DFT results

In$_{2}$PO$_{5}$ (P$\bar{1}$) | PBEsol | volume: 12.5 Å^3/atom [observed: volume = 12.28 Å³/atom (diffraction)]
YSi$_{2}$TaO$_{8}$ (I$\bar{4}$) | SevenNet-0 (machine-learned potential) | volume: 10.2 Å^3/atom
RbCdF$_{3}$ (Pm$\bar{3}$m) | PBE | volume: 18.3 Å^3/atom
ordered Sn$_{0.75}$Ge$_{0.25}$O$_{2}$ (I$\bar{4}$2m) | revPBE | volume: 11.7 Å^3/atom
Pt$_{2}$Co$_{3}$Ni$_{3}$ (C2/m) | PBEsol | volume: 11.8 Å^3/atom
TaMoN$_{2}$ (P$\bar{3}$m1) | LDA | volume: 10.0 Å^3/atom
Fe$_{4}$Ni (C2/m) | PBEsol | volume: 11.1 Å^3/atom
wurtzite InP (P63mc) | r2SCAN | volume: 25.8 Å^3/atom [observed: InP (F-43m): volume = 25.27 Å³/atom (diffraction)]
Pt | EAM (force field) | volume: 15.1 Å^3/atom [observed: volume = 15.09 Å³/atom (diffraction)]
3C-SiC (F-43m) | PET-OMAD-S+D3(BJ) (machine-learned potential) | volume: 10.2 Å^3/atom [observed: volume = 10.35 Å³/atom (diffraction)]
ordered K$_{4}$Sb$_{2.5}$P$_{0.5}$ (Cm) | PBE+D3(BJ) | volume: 37.2 Å^3/atom
Ga$_{4}$P$_{3}$N (P$\bar{4}$3m) | PET-MAD-S 1.6 (machine-learned potential) | volume: 17.7 Å^3/atom
theta-TaN | r2SCAN | volume: 10.8 Å^3/atom [observed: volume = 10.78 Å³/atom (diffraction)]
rock salt GdS | SevenNet-l3i5 (machine-learned potential) (remark: not the ground state) | volume: 22.0 Å^3/atom
ordered LiTa$_{0.5}$Nb$_{0.5}$O$_{3}$ (R$\bar{3}$) | SevenNet-l3i5+D3(BJ) (machine-learned potential) | volume: 10.8 Å^3/atom
ordered Cs$_{0.5}$Rb$_{0.5}$F (R$\bar{3}$m) | PET-OMAD-S (machine-learned potential) | volume: 24.2 Å^3/atom
Cd$_{5}$HgSeTe$_{5}$ (P1) | Stillinger-Weber (force field) | volume: 32.8 Å^3/atom
ordered LiZnAs$_{0.5}$P$_{0.5}$ (P$\bar{4}$m2) | PBE | volume: 17.1 Å^3/atom
W$_{4}$GaS$_{8}$ (F$\bar{4}$3m) | PET-MAD-S 1.6 (machine-learned potential) | volume: 17.7 Å^3/atom
TaW (Cmmm) | r2SCAN | volume: 16.9 Å^3/atom
InGa4Al3As8 (Pm) | PBEsol | volume: 23.4 Å^3/atom
ordered In$_{0.5}$Ga$_{0.5}$As (P3m1) | PBEsol | volume: 25.4 Å^3/atom
Ga4SbP3 (P-43m) | PBEsol+D3(BJ)-ATM | volume: 21.5 Å^3/atom
hexagonal Pd$_{2}$Ge (P$\bar{6}$2m) | LDA | volume: 14.4 Å^3/atom
CdI2-type SnSe$_{2}$ | PET-OMAD-S+D3(BJ) (machine-learned potential) | volume: 23.3 Å^3/atom [observed: volume = 25.64 Å³/atom (diffraction)]
BiInO$_{3}$ (R32) | SevenNet-0 (machine-learned potential) | volume: 15.1 Å^3/atom [observed: BiInO3 (Pna21): volume = 13.99 Å³/atom (diffraction)]
Mg$_{2}$SnZnO$_{4}$ (Cmmm) | r2SCAN | volume: 11.4 Å^3/atom
zinc blende Si$_{0.5}$Ge$_{0.5}$ | LDA | volume: 20.9 Å^3/atom
HfNbCN (P4/mmm) | PBE | volume: 11.6 Å^3/atom
KInTe$_{2}$ (I4/mcm) | r2SCAN | volume: 35.2 Å^3/atom [observed: volume = 33.53 Å³/atom (diffraction)]
InF$_{3}$ (R$\bar{3}$c) | MACE-MPA-0 (machine-learned potential) | volume: 16.3 Å^3/atom [observed: volume = 15.19 Å³/atom (diffraction)]
ordered In$_{0.5}$Al$_{0.5}$Se$_{0.5}$Te$_{0.5}$ (Pm) | LDA | volume: 28.9 Å^3/atom